First-principles data

formula	symmetry	case	method	remark	result	experimental value
NbMo3Se5Te3	P3m1	-	r²SCAN+D3(BJ)	-	net moment 0.1 μB per atom	-
arsenic trichloride	R-3, rhombohedral	at p = 6 GPa	HSE06+D3	-	calculated band gap 4.2 eV	-
La2Cr2CSi2	I4/mmm, tetragonal	-	PBEsol	-	volume 18 Å³ per atom	-
MoV2N	P4/nmm, tetragonal	-	HSE06	-	calculated band gap 0.0 eV	-
LiLuNiPb	F-43m	-	LDA	-	mean electron mass 0.63 electron masses	-
Ti2SnP	P6_3/mmc, hexagonal	-	SCAN	-	volume 18 Å³ per atom	-
B2AsBi	R3m	-	HSE06	-	volume 17 Å³ per atom	-
Sc6C2N	C2/m, monoclinic	-	r2SCAN	-	energy of formation -0.9 eV per atom	-
U3Sb4	I-43d, cubic	-	PBEsol	-	volume 26 Å³ per atom	volume 26.87 Å³/atom (diffraction)
Y5Sc3Sb6As2	R-3m, rhombohedral	-	PET-OMAD-S+D3(BJ) (machine-learned potential)	-	lowest optical phonon at the zone centre (negative if imaginary) 62.87 cm⁻¹	-
RbAg2AuS2	C2/c	-	r²SCAN-L	-	hole mass (harmonic mean over directions) 0.651 m_e	-
Si2GeSn	Pmm2, orthorhombic	(001) biaxial strain, ε∥ = +4.5%, ε⊥ = 0	r2SCAN	-	mean distance to the nearest neighbour 2.531 Å; shortest distance from Ge to its first shell of neighbours 2.519 Å; longest distance from Ge to its first shell of neighbours 2.668 Å	-
YCu2Sn2	P4/nmm, tetragonal	ε_biax = +1% in the (001) plane	r²SCAN+D3(BJ)-ATM	doubtful	density of states within about 0.2 eV of the Fermi level 0.288 states/eV per atom	-
Zr2Si	I4/mcm	+1.5% uniaxial strain along [001]	HSE12s	-	calculated band gap 0.0 eV	unstrained Zr2Si (tetragonal, I4/mcm): band gap 0 eV (metallic, no gap)
Nb2Co4Al3	P-3m1, trigonal	-	LDA	-	net moment 0.1 μB per atom	-
KNbO3	Pm-3m	+1% uniaxial strain along [001]	rSCAN	-	onset of strong absorption (10 per μm) 2.805 eV; reflectance at 589 nm 20.20 %; refractive index at 589 nm 2.633; extinction coefficient at 589 nm 0.000; refractive index at 193 nm 1.392; extinction coefficient at 193 nm 0.311	unstrained KNbO3 (Amm2): refractive index 2.3